First-principles data

[r2SCAN] orthorhombic yttrium tantalate in Cmc2₁, orthorhombic, at 10 GPa: lattice constant a = 3.827 Å, b lattice parameter = 14.35 Å, lattice parameter c = 5.317 Å, density = 7.593 g cm⁻³, mean distance to the closest neighbouring atom = 1.976 Å [experimental value: YTaO4 (phase not stated) at ambient pressure: density 7.5 g/cm³ (Nb-activated phosphor)]
[LDA] 6R-calcium disilicide in R3̄m, rhombohedral: atomic volume = 21 A^3/atom [experimental value: CaSi2 (P-3m1): volume 22.25 Å³/atom (diffraction)]
[PBE] cubic HgTaO₃ in Pm3̄m, cubic (remark: without LO-TO splitting): maximum zone-center phonon frequency (no LO-TO splitting) = 451 cm-1
[revPBE] tetragonal Cd₂SSe in P4̄m2, tetragonal: reciprocal of the direction-averaged inverse hole effective mass = 0.241 m_e
[HSE06@PBE] rhombohedral SnPbSTe in R3m, rhombohedral, at 3 GPa (remark: doubtful: the gap is so narrow that the bands may be crossed or inverted): theoretical band gap = 0.0 eV
[HSE06@PBE] Ba2ZrSnO6 in P4/mmm: theoretical minimum direct energy gap = 4.883 eV [experimental value: BaZr0.5Sn0.5O3 (alloy, Pm-3m): band gap 4.2 eV (UV-vis diffuse reflectance at room temperature)]
[PBEsol] cubic cobalt monogermanide in Pm3̄m, cubic: density of electronic states g(E) within roughly 0.2 eV on either side of the Fermi level = 0.791 states/eV per atom, mean Fermi velocity ⟨vF⟩ = 3.041 10⁵ m/s, degree of spin polarisation around EF = -48.08 %, highest spin magnetic moment among all atomic sites = 0.695 μ_B
[rev-vdW-DF2] hexagonal MoSeTe in P6̄m2, hexagonal, +2.4% (0001) biaxial strain: atomic volume = 24 A^3/atom
[HSE06] monoclinic MoWS₃Se in Pm, monoclinic: theoretical minimum direct energy gap = 1.997 eV
[r2SCAN] monoclinic BiSbS₃ in C2, monoclinic, +2.4% (100) biaxial strain: reciprocal of the direction-averaged inverse hole effective mass = 1.093 m_e
[PBEsol] wurtzite magnesium telluride, -2% (112̄0) biaxial strain: atomic volume = 33 A^3/atom [experimental value: unstrained MgTe (P63mc): volume 32.42 Å³/atom (diffraction)]
[PBE] tetragonal K₂Na₂PBr in P4mm, tetragonal (remark: doubtful: the gap is so narrow that the bands may be inverted): reciprocal of the direction-averaged inverse hole effective mass = 0.301 m_e
[r2SCAN+rVV10] trigonal GaB₃N₃P in P3m1, trigonal, constrained to the AlB₃N₃P lattice: reciprocal of the direction-averaged inverse hole effective mass = 0.558 m_e
[PET-OMAD-S+D3(BJ) (machine-learned potential)] trigonal In₃GaTe₂Se₂ in P3m1, trigonal, +1.5% (0001) biaxial strain: strain energy Es = 3.056 meV per atom, mean in-plane stress σ∥ (positive = tensile) = 1.088 GPa
[r2SCAN] hcp rhenium in P6₃/mmc, hexagonal, at 15 GPa: theoretical band gap = 0.0 eV [experimental value: Re (P63/mmc) at ambient pressure: band gap 0 eV (a metal, no gap)]
[PBEsol] beta-quartz GeO2 in P6222: E_form = -1.5 eV per atom [experimental value: GeO2 (phase not stated): formation enthalpy -580 kJ/mol (298 K)]